[DFT-PBEsol] Li2AgSn in Fm-3m: elastic constant C44 = 47.37 GPa, Poisson's ratio (Hill average) = 0.328
[DFT-PBEsol] MgSc2C2 in P-6m2: energy of formation = 0.14 eV per atom
[GFN1-xTB (tight binding)] 1T-TiSe2 in P-3m1, at 3 GPa (remark: doubtful: it relaxed to a cell whose proportions differ from the given one's by over 8%): volume = 18.5 Å³ per atom [lab value: TiSe2 (P-3m1) at ambient pressure: volume = 21.80 Å³/atom (diffraction)]
[DFT-PBE] Ruddlesden–Popper Ba3Zr2O7: energy of formation = -3.18 eV per atom
[DFT-PBE] YCd4PO4 in P4/mmm: volume = 16.9 Å³ per atom
[MACE-MPA-0 (machine-learned potential)] Ti2HF in P-4m2 (remark: doubtful: it relaxed to a cell whose proportions differ from the given one's by over 8%): volume = 11.5 Å³ per atom
[DFT-r2SCAN] ordered Ta2.5Nb0.5Sb in P-4m2: volume = 18.4 Å³ per atom
[DFT-PBEsol] thallium tetrafluoroaluminate in C2/c: energy of formation = -2.99 eV per atom
[rev-vdW-DF2] ordered W0.25Mo0.75Te2 in Imm2, -1% uniaxial strain along [100]: energy relative to the unstrained cell = 1.013 meV/atom, uniaxial stress, positive in tension = -1.248 GPa
[r²SCAN+D3(BJ)] ordered W0.5Mo0.5SeTe in P-6m2: mean electron mass = 0.64 electron masses
[DFT (LDA)] Ni3Pd in Pmm2: density = 10.41 g/cm³, mean distance to the nearest neighbour = 2.463 Å, lattice constant a = 2.549 Å, lattice constant b = 4.084 Å, lattice constant c = 4.330 Å, mean distance from the Ni site to its 12 nearest neighbours = 2.514 Å
[PBE+D3(BJ)+U] RbMg2AsS in I-4m2: volume = 29.9 Å³ per atom
[DFT-PBEsol] tin ditelluride in Fd-3m: density of states within about 0.4 eV of the Fermi level = 0.640 states/eV per atom
[PET-OMAD-S (machine-learned potential)] Zr4HfO10 in Immm, at 3 GPa: volume = 10.6 Å³ per atom
[DFT-r2SCAN] Ti3VO8 in Cm, -3% biaxial strain in the (001) plane: net moment = 0.08 μB per atom
[DFT-PBEsol] Ba2SnPbO6 in P4/mmm: volume = 14.8 Å³ per atom